{"compound": "Pd4Cu3Sn2", "space_group": "C2/m", "system": "-2% biaxial strain in the (100) plane", "method": "PBEsol", "average volume per atom [Å^3/atom]": 14.4}
{"compound": "HfTiAsP", "space_group": "#186", "method": "HSEsol", "average volume per atom [Å^3/atom]": 16.9}
{"compound": "CS₂", "space_group": "#136", "system": "at 4 GPa", "method": "LDA", "average volume per atom [Å^3/atom]": 18.6}
{"compound": "RuCu₃Al₆", "space_group": "#156", "method": "r2SCAN", "average volume per atom [Å^3/atom]": 14.8}
{"compound": "Sn₂H₆Cl₅SeTa", "space_group": "#36", "method": "PET-MAD-S 1.6+D3(BJ) (machine-learned potential)", "average volume per atom [Å^3/atom]": 21.7}
{"compound": "Fe₃Ir", "space_group": "#123", "system": "+3.6% equibiaxial strain in (001)", "method": "TM", "average volume per atom [Å^3/atom]": 12.8}
{"compound": "TiWNiAl5", "space_group": "P2", "system": "+3% uniaxial strain along [010]", "method": "BEEF-vdW", "average volume per atom [Å^3/atom]": 15.1}
{"compound": "Hf₂MoCd", "space_group": "#123", "method": "revTPSS", "average volume per atom [Å^3/atom]": 19.3}
{"compound": "tetragonal SrSnO₃", "space_group": "#140", "system": "at 3 GPa", "method": "HSE06", "average volume per atom [Å^3/atom]": 13.0, "experiment": "SrSnO3 (Pnma) at ambient pressure: volume 13.07 Å³/atom (diffraction)"}
{"compound": "CrNiGe", "space_group": "#194", "method": "PET-OMat-S (machine-learned potential)", "remark": "not the ground state", "average volume per atom [Å^3/atom]": 12.8}
{"compound": "VCu₇", "space_group": "#225", "method": "HISS", "average volume per atom [Å^3/atom]": 12.7}
{"compound": "TaNb₄Ru₅", "space_group": "#10", "system": "+1.6% strain applied along the [001] axis", "method": "PBEsol", "average volume per atom [Å^3/atom]": 15.5}
{"compound": "InN", "system": "+2.25% equibiaxial strain in (0001)", "method": "SCAN", "average volume per atom [Å^3/atom]": 15.9, "experiment": "unstrained InN (P63mc): volume 15.39 Å³/atom (diffraction)"}
{"compound": "SbAs₃Se₆", "space_group": "#11", "system": "-1.6% strain applied along the [100] axis", "method": "rev-vdW-DF2", "average volume per atom [Å^3/atom]": 25.2}
{"compound": "Ca₂CoAu₃", "space_group": "#12", "method": "HSE06", "average volume per atom [Å^3/atom]": 20.8}
{"compound": "Ca4CdSn2", "space_group": "R-3m", "system": "at 8 GPa", "method": "PBEsol", "average volume per atom [Å^3/atom]": 25.5}
{"compound": "LaFeSi₃", "space_group": "#107", "method": "r2SCAN", "average volume per atom [Å^3/atom]": 16.9}
{"compound": "HgBe₄SSe₄", "space_group": "#160", "method": "PET-MAD-S 1.6 (machine-learned potential)", "average volume per atom [Å^3/atom]": 18.7}
{"compound": "RhNiSi₃Ge", "space_group": "#11", "method": "PBEsol", "average volume per atom [Å^3/atom]": 14.5}
{"compound": "Sr₂MgGa₂As₄", "space_group": "#12", "method": "MACE-MPA-0 (machine-learned potential)", "average volume per atom [Å^3/atom]": 24.3}
{"compound": "β-ZrSi", "space_group": "Cmcm", "method": "r2SCAN-L", "average volume per atom [Å^3/atom]": 17.6, "experiment": "volume 17.49 Å³/atom (diffraction)"}
{"compound": "Pt", "space_group": "#166", "method": "PET-MAD-S 1.6 (machine-learned potential)", "average volume per atom [Å^3/atom]": 15.5, "experiment": "Pt (Fm-3m): volume 15.08 Å³/atom (diffraction)"}
{"compound": "MnFe2Si", "space_group": "Fm-3m", "system": "-2% biaxial strain in the (001) plane", "method": "LDA", "average volume per atom [Å^3/atom]": 10.1, "experiment": "unstrained MnFe2Si (Fm-3m): volume 10.92 Å³/atom (diffraction)"}
{"compound": "VMo₂Se₂Te₄", "space_group": "#156", "method": "r2SCAN+rVV10", "average volume per atom [Å^3/atom]": 24.8}